DFT results

Y3Al5N8 (yttrium aluminum nitride) in Cmm2, No. 35 / PW91 / hole effective mass (harmonic mean over directions): 0.439 m0
GeSnO2 in P4mm, No. 99 / PET-OMat-S (machine-learned potential) / bulk elastic modulus: 36 GPa
Y2Ni2BiSb (yttrium nickel bismuth antimonide) in R3m, No. 160, -3% biaxial strain in the (0001) plane / GGA-PBEsol / lattice strain perpendicular to the (0001) planes: 2.602 %
Zn2PI in Cm, No. 8 / GGA-PBE / density of states within about 0.2 eV of the Fermi energy: 0.092 states/eV per atom
ReWS3Se in P3m1, No. 156 / GGA-PBE / density of states within about 0.4 eV of the Fermi energy: 0.432 states/eV per atom / spin polarization near the Fermi level: 12.55 % / largest on-site spin moment: 0.486 μ_B
Gd2Rh9B6 (gadolinium rhodium boride) in P6/mmm, No. 191 / PBE+U / net magnetic moment μ: 0.84 μB/atom
InYGeSiO7 in P1, No. 1, +2% biaxial strain in the (001) plane, other dimensions held / GGA-PBE / effective mass of electrons: 0.40 m0
PbGeSSe in Pm, No. 6 / rev-vdW-DF2 / formation energy from the elements: -0.42 eV per atom
InAlNSb in P3m1 / GGA-PBEsol / lattice parameter a: 3.877 Å / length of lattice vector c: 6.567 Å / ρ: 5.393 g/cm^3 / average nearest-neighbour interatomic distance: 2.157 Å / minimum first-shell distance around N: 1.863 Å / maximum first-shell N–neighbour separation r_max: 1.863 Å
WMoCo3Ru3 intermetallic in P-6m2, No. 187, at 5 GPa / PET-OMAD-S (machine-learned potential) / volume: 12.4 A^3/atom
WGeSi in Cm, No. 8, +2% biaxial strain in the (001) plane / DFT-LDA / density of states within about 0.2 eV of the Fermi energy: 0.216 states/eV per atom
InGa4N5 in Imm2 / GGA-PBE / effective mass of electrons: 0.10 m0
lutetia in P-3m1, No. 164 / PBE0@PBE / calculated minimum direct band gap: 7.060 eV [measured: Lu2O3 (Ia-3): band gap 5.5 eV]
TiSe in P63/mmc / vdW-DF-C09 / density of states within about 0.2 eV of the Fermi energy: 0.621 states/eV per atom
YSc2AlN4 (yttrium scandium aluminum nitride) in Pmm2, No. 25 / HSE06 hybrid DFT / calculated band gap Eg: 1.39 eV
HfTi3O8 (hafnium titanium oxide) in Cm, No. 8, +1.2% biaxial strain in the (010) plane / GFN1-xTB (tight binding) / energy relative to the unstrained structure: 1.908 meV/atom / direction-averaged in-plane stress σip (positive for tension): 2.132 GPa
ZrCuPb2 intermetallic in P4/nmm, No. 129, +1.2% biaxial strain in the (001) plane / GGA-PBEsol / lattice parameter a: 4.363 Å / length of lattice vector c: 9.000 Å / ρ: 11.04 g/cm^3 / average nearest-neighbour interatomic distance: 2.873 Å / minimum first-shell distance around Zr: 2.998 Å / maximum first-shell Zr–neighbour separation r_max: 3.275 Å
AgTaO3 in Cmcm / GGA-PBE / Debye temperature from elastic wave velocities: 181.3 K
SrAgNiP2 (strontium silver nickel phosphide) in I-4m2, No. 119 / GGA-PBEsol / density of states within about 0.2 eV of the Fermi energy: 0.297 states/eV per atom
Fe5CoNi4 intermetallic in C2/m, No. 12, +2.25% shear strain between [010] and [001] / EAM (force field) / energy relative to the unstrained structure: 1.918 meV/atom / shear component of the stress tensor: 2.414 GPa
Pb3ZrTi2O9 (lead zirconium titanium oxide) in P4mm, No. 99 / rev-vdW-DF2 / volume: 13.3 A^3/atom
Cs2VPbBr6 (cesium vanadium lead bromide) in Fm-3m, No. 225 / revPBE (remark: without LO-TO splitting) / top zone-centre optical mode: 173 1/cm
magnesium phosphide in P-3m1, No. 164 / PET-MAD-S 1.6 (machine-learned potential) / volume: 19.4 A^3/atom [measured: Mg3P2 (Pn-3m): volume 20.75 Å³/atom (diffraction)]
Al6Se5S in Cm, No. 8 / PET-OMat-S+D3(BJ) (machine-learned potential) (remark: without LO-TO splitting) / top zone-centre optical mode: 461 1/cm